formula  symmetry  system  experiment  functional  remark  result
dolomite-type SrB$_{2}$SnO$_{6}$  -  +3% (0001) biaxial strain  -  PET-MAD-S 1.6 (machine-learned potential)  -  energy relative to the unstrained cell 15.15 meV/atom; mean in-plane stress, positive in tension 6.861 GPa
magnesium zinc oxide (MgZnO$_{2}$)  P4/mmm  [110] axis strained uniaxially by -1.6%  MgZnO2 (alloy, P63mc): band gap = 4.5 eV (film)  vdW-DF-cx  -  calculated smallest direct gap 2.790 eV
zirconium molybdenum nitride (ZrMoN$_{2}$)  R$\bar{3}$m  -  -  PET-OMAD-S (machine-learned potential)  -  elastic constant C44 201.6 GPa; Poisson's ratio (Hill average) 0.365; longitudinal speed of sound in a polycrystal 6.865 km/s; transverse speed of sound in a polycrystal 3.162 km/s; elastic Debye temperature 481.2 K
rock salt hafnium nitride  Fm$\bar{3}$m  -  -  DFT-PBEsol  -  density of states within about 0.2 eV of the Fermi level 0.300 states/eV per atom
H$_{4}$Pb$_{2}$CuO$_{4}$Cl$_{2}$  P4mm  -1% (001) biaxial strain  -  DFT-PBEsol  doubtful  net moment 0.08 μB/atom
ZrWMo2N4  P2/m  -  -  MACE-MPA-0 (machine-learned potential)  -  volume 10.6 Å³/atom
indium gallium oxide (InGaO$_{3}$)  C2/m  -  InGaO3 (P63/mmc): volume = 11.42 Å³/atom (diffraction)  DFT (LDA)  -  volume 11.4 Å³/atom
BaPd2P2  P4/mmm  on the lattice of BaPd2As2  -  LAK  doubtful  density of states within about 0.2 eV of the Fermi level 0.215 states/eV per atom
Ni3TeO6  R3  -  ordered moment = 1.93 μB (for Ni, taken as equal on the three Ni sites, at 1.5 K, by neutron diffraction, on a powder)  DFT-PBE  not the ground state  largest spin moment on one atom 1.613 μB
wurtzite silicon carbide  -  +0.75% (0001) biaxial strain  unstrained SiC (3C (zinc blende), F-43m): highest zone-centre phonon = 797.5 cm⁻¹ (292 K, FTIR reflectance)  DFT-PBE  without LO-TO splitting  top optical phonon 816 cm-1
tantalum molybdenum sulfide (TaMoS$_{4}$)  P$\bar{6}$m2  -  -  SCAN  -  density of states within about 0.2 eV of the Fermi level 0.375 states/eV per atom
α-quartz-type carbon dioxide  -  -  -  HSE06@PBE  -  calculated band gap 8.47 eV